Computed values

Calculations on rock-salt TbSe with MACE-MPA-0 (machine-learned potential) yield a formation energy from the elements of -1.78 eV per atom. Calculations on normal spinel MgIn2S4 with LDA (remark: doubtful: it includes the strain energy of another functional's geometry) yield a formation energy from the elements of -0.93 eV per atom. With PBEsol, we obtain for In3GaTe2Se2 (C2) a formation energy from the elements of -0.34 eV per atom. With TPSS, we obtain for gamma-InSe (remark: doubtful: it includes the strain energy of another functional's geometry) a formation energy from the elements of -0.50 eV per atom. In the lab, it shows a formation enthalpy of -118 kJ/mol, or -0.611 eV per atom (at 298 K). Calculations on NbVN2 (No. 25) with TPSS yield a formation energy from the elements of -1.10 eV per atom. With LDA, we obtain for InGaAlAs3 (No. 156) (remark: doubtful: it includes the strain energy of another functional's geometry) a formation energy from the elements of -0.31 eV per atom. Calculations on GaAlSe3 (No. 155) with PBE yield a formation energy from the elements of -0.58 eV per atom. With PBEsol, we obtain for FePt2Ni (Pmmm) a formation energy from the elements of -0.18 eV per atom.